{"compound": "hexagonal Br1 Ca1 H1 O1", "space_group": "P6_3mc, hexagonal", "method": "optB88-vdW", "volume [Å³/atom]": 17.3}
{"compound": "rhombohedral F6 Si1 Sr1", "space_group": "R-3, rhombohedral", "method": "PET-MAD-S 1.6 (machine-learned potential)", "volume [Å³/atom]": 13.7}
{"compound": "CTe2", "space_group": "P42/mnm", "system": "at 1 GPa", "method": "r2SCAN+D3(BJ)", "volume [Å³/atom]": 32.9}
{"compound": "cubic Co1 Fe1 Ta1 Ti1", "space_group": "F-43m, cubic", "system": "(001) in-plane biaxial strain of -2%", "method": "r2SCAN", "volume [Å³/atom]": 13.5}
{"compound": "tetragonal Sb4 Sc5 Se1", "space_group": "I4/m, tetragonal", "system": "-0.75% strain applied along the [100] axis", "method": "r2SCAN", "volume [Å³/atom]": 24.4}
{"compound": "trigonal Al4 As1 B3 N8", "space_group": "P3m1, trigonal", "method": "r2SCAN+D3(BJ)", "volume [Å³/atom]": 13.1}
{"compound": "monoclinic Cd1 Mg4 S6 Zn1", "space_group": "P2/m, monoclinic", "system": "pressure: 4 GPa", "method": "PBEsol", "volume [Å³/atom]": 16.8}
{"compound": "C38-type MnAlGe", "system": "-0.5% strain applied along the [100] axis", "method": "PBEsol", "volume [Å³/atom]": 14.4, "experiment": "unstrained MnAlGe (P4/nmm): volume = 15.15 Å³/atom (diffraction)"}
{"compound": "Y3Sc3Al2N8", "space_group": "R3m", "method": "BEEF-vdW", "volume [Å³/atom]": 12.0}
{"compound": "hexagonal F3 Pu1", "space_group": "P6_3/mmc, hexagonal", "system": "+2.4% strain applied along the [11-20] axis", "method": "PBEsol", "volume [Å³/atom]": 12.9}
{"compound": "tetragonal Ba1 F1 La1 Te2", "space_group": "P4/nmm, tetragonal", "method": "HSE06", "volume [Å³/atom]": 33.4}
{"compound": "pyrite-type PtP2", "method": "r2SCAN", "volume [Å³/atom]": 15.6, "experiment": "volume = 15.40 Å³/atom (diffraction)"}
{"compound": "triclinic C3 Cu2 S3", "space_group": "P-1, triclinic", "method": "PBEsol", "volume [Å³/atom]": 14.4}
{"compound": "Li7Cu", "space_group": "Cmmm", "method": "PBEsol", "volume [Å³/atom]": 17.6}
{"compound": "tetragonal Ca1 Fe2 Si2", "space_group": "I4/mmm, tetragonal", "method": "SOGGA11", "volume [Å³/atom]": 16.4}
{"compound": "Pd6Se", "space_group": "R-3m", "system": "+1% uniaxial strain along [1-100]", "method": "GFN1-xTB (tight binding)", "volume [Å³/atom]": 15.7}
{"compound": "rhombohedral Pb5 Se7 Sn1 Zn1", "space_group": "R3m, rhombohedral", "system": "pressure: 1.5 GPa", "method": "MACE-MPA-0 (machine-learned potential)", "volume [Å³/atom]": 27.2}
{"compound": "monoclinic Co10 Cu1 Ru1", "space_group": "Cm, monoclinic", "method": "PBEsol", "volume [Å³/atom]": 10.7}
{"compound": "trigonal Co1 Ni1 P4 W2", "space_group": "P-3m1, trigonal", "system": "pressure: 4.5 GPa", "method": "LDA", "volume [Å³/atom]": 12.6}
{"compound": "tetragonal Cr1 Cu1 Ta2", "space_group": "P4/mmm, tetragonal", "method": "PBEsol", "volume [Å³/atom]": 14.5}
{"compound": "ZrMnGaC", "space_group": "P-6m2", "method": "PET-OMat-S (machine-learned potential)", "volume [Å³/atom]": 14.0}
{"compound": "hexagonal Ba1 Rh2 Sn1", "space_group": "P6_3/mmc, hexagonal", "method": "r2SCAN", "volume [Å³/atom]": 25.3}
{"compound": "orthorhombic As1 Ir1 Te1", "space_group": "Pca2_1, orthorhombic", "system": "-0.75% strain applied along the [010] axis", "method": "PBEsol", "volume [Å³/atom]": 19.5}
{"compound": "hexagonal Cu5 W1", "space_group": "P-62m, hexagonal", "method": "r2SCAN", "volume [Å³/atom]": 12.3}